| Compound | Space group | System | Theory | Result | experiment |
|---|---|---|---|---|---|
| rhombohedral Al₂Ga₃In₂N₇ | R3m, #160 | - | HSE06 | computed direct band gap 1.747 eV | - |
| monoclinic ordered Ga₀.₃₇₅Al₀.₆₂₅P₀.₁₂₅As₀.₈₇₅ | Pm, #6 | +1.6% uniaxial strain along [001] | HSEsol | computed direct band gap 1.772 eV | - |
| cubic LaAlO3 | Pm-3m | - | HSE06 | computed direct band gap 5.054 eV; median optical excitation energy 11.07 eV | LaAlO3 (R-3c): band gap 5.6 eV (single crystal, optical measurement) |
| corundum-type indium(III) sulfide | - | - | GLLB-SC | computed direct band gap 1.803 eV | In2S3 (β, I41/amd): smallest direct gap 2.03 eV (300 K, optical) |
| orthorhombic ordered Ga₀.₇₅Al₀.₂₅P₀.₂₅As₀.₇₅ | Pmm2, #25 | - | GW (G₀W₀@HSE06) | computed direct band gap 2.197 eV | - |
| triclinic C₇H₃ClN₂O₂ | P-1, #2 | at 1.5 GPa | r2SCAN+D3(BJ) | computed direct band gap 2.831 eV | - |
| monoclinic C₁₈H₈N₄O₂ | P2₁/c, #14 | at 2 GPa | TASK | computed direct band gap 1.423 eV | - |
| SeO2 | Fm-3m | - | r2SCAN+D3(BJ) | computed direct band gap 1.716 eV | - |
| tetragonal Hg₂PbMgTe₄ | I-42m, #121 | on the lattice of MgCdHg2Te4 | B3LYP | computed direct band gap 1.968 eV | - |
| MoO3-II | P21/m | -1.5% biaxial strain in the (001) plane | LDA | computed direct band gap 2.480 eV | MoO3 (orthorhombic alpha-MoO3, Pnma): smallest direct gap 3.2 eV (nanostructure, diffuse reflectance spectroscopy) |
| HgB2C8N8 | P-3m1 | at 1.5 GPa | HSE06+D3 | computed direct band gap 6.349 eV | - |
| monoclinic C₈H₆Te₂ | P2₁/c, #14 | - | TPSSh | computed direct band gap 2.621 eV | - |
| C4H3N3 | Pc | +1.5% uniaxial strain along [001] | rVV10 | computed direct band gap 4.270 eV | - |
| 2H-copper gallium oxide | P6₃/mmc, #194 | +1% uniaxial strain along [0001] | r2SCAN0 | computed direct band gap 4.822 eV | CuGaO2 (Pna21): optical gap 1.47 eV (at an unstated temperature, by diffuse reflectance, on a powder) |
| monoclinic C₃H₉ClSi | P2₁/m, #11 | +3.6% shear strain between [001] and [010] | M08-SO | computed direct band gap 9.109 eV | - |
| PbSn2Te3 | P-3m1 | - | HSE06 | computed direct band gap 0.524 eV | - |
| hexagonal PdSrO₃ | P6₃/mmc, #194 | - | DD-r2SCANH | computed direct band gap 3.912 eV | - |
| orthorhombic ordered In₀.₂Al₀.₈As₀.₂Sb₀.₈ | Imm2, #44 | on the lattice of GaAl4AsSb4 | B3LYP | computed direct band gap 2.158 eV | - |
| orthorhombic RhSrBaH₅ | Imm2, #44 | -1.2% uniaxial strain along [100] | LDA | computed direct band gap 0.688 eV | - |
| In3GaTeSe3 | R3m | -0.8% uniaxial strain along [11-20] | HSE06+D3 | computed direct band gap 0.930 eV; strain energy 0.386 meV per atom; applied uniaxial stress (σ > 0 for tension) -0.508 GPa | - |
| monoclinic Au₂CaGeS₂Se₂ | C2, #5 | +2.4% biaxial strain in the (100) plane | r2SCAN | computed direct band gap 1.437 eV | - |
| orthorhombic GaCsTe₂ | Ama2, #40 | +1.5% shear strain between [100] and [001] | MN12-SX | computed direct band gap 2.017 eV | - |
| InSeBr | P3m1 | - | HSE06+D3 | computed direct band gap 2.642 eV; energy relative to the P63mc phase -0.39 meV per atom | - |
| orthorhombic Li₃PO₄ (trilithium phosphate) | Pnma, #62 | +2% biaxial strain in the (010) plane | PBEsol | computed direct band gap 5.675 eV | unstrained Li3PO4 (Pnma): optical gap 8.37 eV (single crystal, 78 K, optical absorption edge at K = 100 cm-1) |
| monoclinic ordered Rb₁.₅Cs₀.₅AgBi | Pm, #6 | - | HSE06 | computed direct band gap 1.415 eV | - |
| tetragonal HfOSe | P4/nmm, #129 | -1.5% biaxial strain in the (110) plane | HSE06 | computed direct band gap 1.495 eV; strain energy 6.728 meV per atom; mean in-plane stress σ_∥ (positive = tensile) -5.022 GPa | - |
| orthorhombic Sn₃SrBa₂O₉ | Cmmm, #65 | - | HSE06 | computed direct band gap 2.890 eV | - |
| NaHS | P21/m | - | PBEsol | computed direct band gap 3.120 eV | - |
| Na5InF8 | C2/m | - | HSE06 | computed direct band gap 6.707 eV | - |
| rhombohedral ZnIn₂Se₄ (zinc indium selenide) | R3m, #160 | - | LAK | computed direct band gap 0.582 eV | ZnIn2Se4 (alloy, I-42m): smallest direct gap 1.82 eV |
| orthorhombic ordered Mg₀.₄Zn₀.₆S₀.₄Se₀.₆ | Imm2, #44 | - | r2SCAN | computed direct band gap 2.529 eV | - |
| cubic InI (indium(I) iodide) | Fm-3m, #225 | - | HSE06 | computed direct band gap 1.840 eV | - |